r2SCAN+rVV10 predicts that Pd6TeS8 in Fm-3m, #225 has a mean atomic volume of 23.2 Å^3/atom.

r2SCAN gives Li5MgZnAs3 in P3m1 a mean atomic volume of 16.7 Å^3/atom.

HSE06 predicts that CuGaGeSiP4 in I-4, #82 has a mean atomic volume of 19.0 Å^3/atom.

r2SCAN gives BeGaBO4 in R-3, #148 a mean atomic volume of 8.9 Å^3/atom.

r2SCAN+rVV10 gives NaAgIn2Se4 in R3m a mean atomic volume of 24.0 Å^3/atom.

r2SCAN predicts that 1T-palladium disulfide has a mean atomic volume of 19.8 Å^3/atom. Measurements on PdS2 (Pbca) find a volume of 18.99 Å³/atom (diffraction).

r2SCAN predicts that CaRuIr in Imma, #74 has a mean atomic volume of 17.9 Å^3/atom.

r2SCAN+rVV10 gives Ba9Cd4Sb8Te in Imm2, #44 a mean atomic volume of 38.5 Å^3/atom.

r2SCAN+U predicts that ZrWO5 in P4/n has a mean atomic volume of 14.0 Å^3/atom.

r2SCAN+rVV10 gives LiSi3As3 in Pnma, #62 a mean atomic volume of 23.1 Å^3/atom.

optB86b-vdW gives Ba8O7 in R-3m, #166 a mean atomic volume of 23.1 Å^3/atom.

HSE06 gives tungsten(IV) oxide (WO2) in Pbcn, #60 a mean atomic volume of 10.8 Å^3/atom. Measurements on WO2 (P21/c) find a volume of 11.09 Å³/atom (diffraction).

r2SCAN gives Mg2Zn2GaAsSe4 in R3m, #160 a mean atomic volume of 24.1 Å^3/atom.

vdW-DF3-opt2 predicts that Ta2In2CS2 in R-3m has a mean atomic volume of 19.1 Å^3/atom.

r2SCAN gives FeCoGa in P-3m1, #164 a mean atomic volume of 12.0 Å^3/atom.

r2SCAN predicts that MgSi4N6 in P2_1/m, #11 has a mean atomic volume of 14.0 Å^3/atom.